First-principles data

Q: What does DFT-HSE06 give for CsTaSe3 [No. 62]?
A: The theoretical Eg (direct) is 1.35 eV.

Q: What does DFT-r2SCAN give for germylsodium [No. 160]?
A: The theoretical Eg (direct) is 3.60 eV.

Task: estimate the DFT-HSE06 result for potassium thioantimonate [No. 217].
Answer: theoretical Eg (direct) 3.61 eV and calculated density 2.55 g/cm^3

Task: estimate the DFT-HSE06 result for 2H-tungsten diselenide.
Answer: theoretical Eg (direct) 1.97 eV
In the lab, it shows a smallest direct gap of 1.62 eV (300 K, piezoreflectance).